{"compound": "La4SnS3", "space_group": "I4/mmm", "method": "DFT-HSE06", "volume [Å³/atom]": 27.9}
{"compound": "body-centered tetragonal ZnO", "method": "SOGGA", "volume [Å³/atom]": 12.3, "experiment": "ZnO (P63mc): volume 11.80 Å³/atom (diffraction)"}
{"compound": "ZrTe", "space_group": "P-6m2", "system": "-1.5% uniaxial strain along [11-20]", "method": "OFR2", "volume [Å³/atom]": 23.5, "experiment": "unstrained ZrTe (P-6m2): volume 23.63 Å³/atom (diffraction)"}
{"compound": "CsNaH2I4", "space_group": "I422", "method": "vdW-DF-cx", "volume [Å³/atom]": 35.5}
{"compound": "Zn2Ge2P2SbAs", "space_group": "P1", "method": "PET-OMat-S (machine-learned potential)", "volume [Å³/atom]": 23.3}
{"compound": "ZrAuCu4", "space_group": "F-43m", "system": "+1.6% biaxial strain in the (111) plane", "method": "PET-MAD-S 1.6 (machine-learned potential)", "volume [Å³/atom]": 14.0}
{"compound": "AgHfPO5", "space_group": "C2/c", "method": "MACE-MPA-0+D3(BJ) (machine-learned potential)", "volume [Å³/atom]": 13.3}
{"compound": "LaLuH4", "space_group": "P4/nmm", "system": "superlattice with 2/2 periodicity", "method": "DFT-r2SCAN", "volume [Å³/atom]": 12.6}
{"compound": "V4Mo", "space_group": "R-3m", "system": "pressurized to 4 GPa", "method": "AM05", "volume [Å³/atom]": 13.3}
{"compound": "V2Pd", "space_group": "P4/nmm", "method": "DFT-PBEsol", "volume [Å³/atom]": 13.5}
{"compound": "NbAl", "space_group": "P213", "method": "HISS", "volume [Å³/atom]": 17.1}
{"compound": "yavapaiite-type SrGeP2O8", "space_group": "C2/m", "system": "+1% strain applied along the [010] axis", "method": "MACE-MPA-0+D3(BJ) (machine-learned potential)", "volume [Å³/atom]": 12.5, "experiment": "unstrained SrGeP2O8 (C2/c): volume 12.17 Å³/atom (293 K, diffraction)"}
{"compound": "SrPb2Bi", "space_group": "P4/mmm", "system": "-1.6% (110) biaxial strain", "method": "DFT (LDA)", "volume [Å³/atom]": 28.9}
{"compound": "InGa3P3Sb", "space_group": "R3m", "method": "DFT-PBEsol", "volume [Å³/atom]": 23.4}
{"compound": "L10 FePt", "method": "DFT-HSE06", "volume [Å³/atom]": 14.2, "experiment": "volume 13.80 Å³/atom (diffraction)"}
{"compound": "SrCaMnSeO6", "space_group": "I-4", "method": "vdW-DF2", "remark": "not the ground state", "volume [Å³/atom]": 12.5}
{"compound": "Ba2Ag", "space_group": "I4/mmm", "method": "HISS", "volume [Å³/atom]": 45.6}
{"compound": "Rb3CdH5", "space_group": "I4/mcm", "method": "DFT-PBEsol", "volume [Å³/atom]": 20.6}
{"compound": "SrCu2O3", "space_group": "Pmmn", "system": "-1.5% strain applied along the [001] axis", "method": "DFT-HSE06", "volume [Å³/atom]": 13.1}
{"compound": "TaSiBi", "space_group": "P4/nmm", "method": "optB88-vdW", "volume [Å³/atom]": 20.5}
{"compound": "Sc4GeSe2S", "space_group": "P2/m", "method": "DFT-PBEsol", "volume [Å³/atom]": 19.2}
{"compound": "LiIn2BiS2", "space_group": "I-4m2", "method": "PET-OMat-S (machine-learned potential)", "volume [Å³/atom]": 28.4}
{"compound": "TiTaN", "space_group": "P4/nmm", "method": "DFT (LDA)", "volume [Å³/atom]": 12.2}
{"compound": "Nb8Ni3Ru", "space_group": "C2/m", "system": "-3% (001) biaxial strain", "method": "DFT-r2SCAN", "volume [Å³/atom]": 15.3}